Simulation summary

sX-LDA predicts that 1T-titanium disulfide (ε_[0001] = -1%, uniaxial) has a calculated smallest direct gap of 1.095 eV. HSE12 predicts that La4HF3Cl8 [Imm2] (pressure: 0.5 GPa) has a calculated smallest direct gap of 5.939 eV. HSE06 predicts that InSO3H [P-1] has a calculated smallest direct gap of 3.236 eV and a median energy of the optical transitions of 9.552 eV. HSE06 gives InTl2Br4Cl [I4mm] (in the Cs2InBr4Cl lattice) a calculated smallest direct gap of 4.175 eV. HSE06 predicts that HgCd2Mg3Te6 [Cm] (ε_[100] = -3%, uniaxial) has a calculated smallest direct gap of 1.714 eV, an energy relative to the unstrained cell of 3.858 meV/atom and a uniaxial stress, positive in tension of -1.139 GPa. r2SCAN gives ordered Ga0.2Al0.8As0.2Sb0.8 [Imm2] (pressure: 3 GPa) a calculated smallest direct gap of 1.012 eV. HSE06 gives Sn4Zn3GeO8 [Pm] (pressure: 3 GPa) a calculated smallest direct gap of 1.215 eV. HSEsol gives TlIF6 [R-3m] a calculated smallest direct gap of 4.776 eV and a median energy of the optical transitions of 9.149 eV. HSE06 predicts that Sc4SiO8 [C2/m] has a calculated smallest direct gap of 5.396 eV. HSE06+D3(BJ) gives C6H14Cl2N2O2Zn [P-1] (pressure: 6 GPa) a calculated smallest direct gap of 5.495 eV. When unstrained GaP0.2As0.8 (alloy, F-43m) is measured, the band gap is 1.62 eV (300 K). HSE06@PBE gives ordered GaP0.2As0.8 [Imm2] ((001) plane strained biaxially by -1.5%) a calculated smallest direct gap of 1.589 eV. r2SCAN predicts that Ca3PBrCl2 [P4/mmm] has a calculated smallest direct gap of 2.055 eV.